Simulation summary

LDA run on Li₂CdTl in No. 216 finished: volume = 18.0 Å³/atom
optB88-vdW run on AgPbSeF in No. 129 finished: volume = 20.9 Å³/atom
PBEsol run on La₄AgAuPb₄ in No. 8 finished: volume = 28.6 Å³/atom
MACE-MPA-0 (machine-learned potential) run on Mg₂TiO₄ in No. 74 finished: volume = 11.1 Å³/atom
HSE12 run on ScCrW4 in Cm, at 1.5 GPa finished: volume = 15.7 Å³/atom
HSE06+D3 run on C₂₂H₁₇N in No. 5 finished: volume = 9.6 Å³/atom; vs measured: volume 9.67 Å³/atom (133 K, diffraction)
MACE-MPA-0 (machine-learned potential) run on Au₇Ag₂In₂ in No. 12, under uniaxial strain of +1% in the [001] direction finished: volume = 20.0 Å³/atom
rev-vdW-DF2 run on Sb3Se4 in R-3m finished: volume = 27.1 Å³/atom
SevenNet-0 (machine-learned potential) run on HfWO₅ in No. 12, ordering with Cm symmetry, 86% of pairs unlike finished: volume = 14.5 Å³/atom
PET-OMat-S (machine-learned potential) run on TaWAl₁₀ in No. 149 finished: volume = 15.8 Å³/atom
PBEsol run on Ga5AlB2N8 in P3m1, at 3 GPa finished: volume = 9.8 Å³/atom
SevenNet-l3i5 (machine-learned potential) run on zincblende BeS, under biaxial strain of -1% in the (001) plane finished: volume = 14.3 Å³/atom
r2SCAN-L run on HfFeRhTl in F-43m finished: volume = 16.3 Å³/atom
r2SCAN run on VZnGa₂ in No. 119, under uniaxial strain of +1.2% in the [001] direction finished: volume = 14.4 Å³/atom
PBEsol run on Y₄GeBiSe₂ in No. 74 finished: volume = 25.4 Å³/atom
MACE-MPA-0 (machine-learned potential) run on Hf₃TaCu₄ in No. 123 finished: volume = 16.3 Å³/atom
MACE-MPA-0 (machine-learned potential) run on Zn₇Se₆Te in No. 160 finished: volume = 24.6 Å³/atom
PET-MAD-S 1.6 (machine-learned potential) run on Ba₂PtFeZn₆ in No. 225, under an applied pressure of 4 GPa finished: volume = 20.8 Å³/atom
EAM (force field) run on AlAu₇ in No. 10 finished: volume = 17.0 Å³/atom
MACE-MPA-0 (machine-learned potential) run on Cd8SeTe7 in Fmm2 finished: volume = 35.9 Å³/atom
rVV10 run on C12H12S4 in P21/c, at 2 GPa (remark: doubtful: the cell isn't fully relaxed) finished: volume = 9.2 Å³/atom; vs measured: C12H12S4 (P21/c) at ambient pressure: volume 10.66 Å³/atom (296 K, diffraction)
PET-OMat-S (machine-learned potential) run on Tl₂NiH₄ in No. 139 finished: volume = 15.0 Å³/atom
PBEsol run on Sr3CaAg8 in C2, at 0.5 GPa finished: volume = 23.8 Å³/atom
r2SCAN-L run on Pb₂NbTaO₆ in No. 123 finished: volume = 13.5 Å³/atom
LDA run on W₃GaC₂ in No. 194, under biaxial strain of -2.4% in the (0001) plane finished: volume = 11.8 Å³/atom
PBEsol run on Ti in Fm-3m finished: volume = 16.7 Å³/atom; vs measured: Ti (P63/mmc): volume 17.64 Å³/atom (diffraction)
PBEsol run on HgCu4S5 in I-4 finished: volume = 18.3 Å³/atom
HSE06 run on IrNiAg₃Ru₂ in No. 8 finished: volume = 15.4 Å³/atom
r2SCAN run on Sc₅PSe₄ in No. 87 finished: volume = 20.2 Å³/atom
rVV10 run on C₂H₄N₂NiO₄ in No. 14 (remark: not the ground state) finished: volume = 9.8 Å³/atom
PBEsol run on CsKZn₂Bi₂ in No. 164 finished: volume = 35.4 Å³/atom
PBEsol run on Y2SbTe in Fd-3m finished: volume = 28.5 Å³/atom